SnRb4SeCl4 (C2/m, no. 12)
functional: HSE06
computed VBM–CBM gap: 2.42 eV

Li2O (lithia) (Fm-3m, no. 225), spin polarisation off
functional: r2SCAN
computed VBM–CBM gap: 5.75 eV
experimental value: Li2O (Fm-3m): optical gap 6.6 eV (optical absorption)

scheelite-type sodium rhenate(VII), start: r²SCAN
functional: GW (G₀W₀@r²SCAN)
computed VBM–CBM gap: 6.44 eV

KB2AsO6 (Cc, no. 9)
functional: HSE06
computed VBM–CBM gap: 4.54 eV

Ti3Pt3Al2 (R-3m)
functional: r2SCAN
computed VBM–CBM gap: 0.00 eV

AuCs3Br2 (Immm, no. 71)
functional: HSE06
computed VBM–CBM gap: 3.77 eV

tetragonal GeS2 (I-42d), start: r²SCAN
functional: GW (G₀W₀@r²SCAN)
computed VBM–CBM gap: 4.09 eV
experimental value: GeS2 (amorphous, glass): optical gap 3.2 eV (approximate)

TiZrCa2O6 (R3, no. 146)
functional: r²SCANh
computed VBM–CBM gap: 5.33 eV

Be2SiO4 (R-3)
functional: r²SCAN0
computed VBM–CBM gap: 9.16 eV
experimental value: band gap 8.5 eV (single crystal, 300 K, estimate from VUV reflection and luminescence excitation spectra)

Ni2SrO5 (C2/c, no. 15)
functional: r²SCAN+rVV10
computed VBM–CBM gap: 1.19 eV

Hg3Te2At2 (R-3m, no. 166)
functional: HSE06
computed VBM–CBM gap: 2.03 eV

TaI2Cl2 (Immm)
functional: evGW0
computed VBM–CBM gap: 2.49 eV

SnAlBa (P3m1, no. 156)
functional: r2SCAN
computed VBM–CBM gap: 0.00 eV

PbGaO4B (P21/m, no. 11)
functional: HSE06
computed VBM–CBM gap: 3.05 eV

IrSbTe (P213, no. 198)
functional: r2SCAN
computed VBM–CBM gap: 0.92 eV

Eu3NaO2F3 (R3m, no. 160)
functional: PBE
computed VBM–CBM gap: 0.05 eV

B7Se3 (C2/m, no. 12)
functional: r²SCAN+rVV10
computed VBM–CBM gap: 1.34 eV

LuLi3Sb2 (P-3m1, no. 164)
functional: HSE06
computed VBM–CBM gap: 0.19 eV

BaMgN2H2 (I4/mcm)
functional: HSE06
computed VBM–CBM gap: 2.90 eV

KMgPO4 (magnesium potassium phosphate) (I-4, no. 82)
functional: DD-r²SCANH
computed VBM–CBM gap: 9.44 eV

alpha-lead difluoride
functional: HSE06
computed VBM–CBM gap: 5.57 eV
experimental value: PbF2 (Fm-3m): band gap 5.84 eV (298 K, reflectance)

PbZr2B2 (P-6m2, no. 187)
functional: r2SCAN
computed VBM–CBM gap: 0.00 eV

CuCaP (P63/mmc, no. 194)
functional: HSE06
computed VBM–CBM gap: 0.41 eV
experimental value: CuCaP (hexagonal, planar Cu-P sheets, P63/mmc): band gap 0.9 eV (film, optical transmission and reflection)

Lu2NbO6H (P-1, no. 2)
functional: HSE06
computed VBM–CBM gap: 5.02 eV